Calculations on Bi$_{2}$Zn$_{2}$Mn$_{3}$In$_{4}$Te$_{8}$ (space group #5) with r2SCAN+rVV10 yield a B$_{0}$ of 36 GPa. Experimentally, GaSe (P-6m2) has a bulk modulus of 35.5 GPa (synchrotron X-ray diffraction in a diamond anvil cell). Calculations on ε-gallium(II) selenide with r2SCAN+rVV10 yield a B$_{0}$ of 32 GPa. With DFT-r2SCAN, we obtain for Cd$_{6}$BeCoCr$_{16}$S$_{32}$ (space group #156) a B$_{0}$ of 88 GPa. Measurements on CoN2 (Pnnm) find a bulk modulus of 216 GPa (in situ high-pressure X-ray diffraction). With DFT-r2SCAN, we obtain for CoN2 (space group Pa-3) a B$_{0}$ of 263 GPa. With DFT-r2SCAN, we obtain for CuZr$_{2}$S$_{4}$ (space group #227) a B$_{0}$ of 95 GPa. Calculations on LSAO (SrLaAlO$_{4}$) (space group #107) (spin-paired calculation) with DFT-r2SCAN yield a B$_{0}$ of 161 GPa. With r2SCAN+rVV10, we obtain for InSn$_{3}$Sb (space group #8) a B$_{0}$ of 56 GPa. With r2SCAN+rVV10, we obtain for arsenic(V) fluoride (AsF$_{5}$) (space group #155) a B$_{0}$ of 11 GPa. With r2SCAN+rVV10, we obtain for SrSiN$_{2}$ (space group #14) a B$_{0}$ of 114 GPa. Calculations on CoBe$_{3}$O (space group #115) with DFT-PBEsol yield a B$_{0}$ of 180 GPa. With DFT-r2SCAN, we obtain for Ta$_{2}$As$_{3}$ (space group #12) a B$_{0}$ of 151 GPa. With DFT-r2SCAN, we obtain for Nb$_{2}$Cr$_{3}$C$_{4}$ (space group #166) a B$_{0}$ of 192 GPa.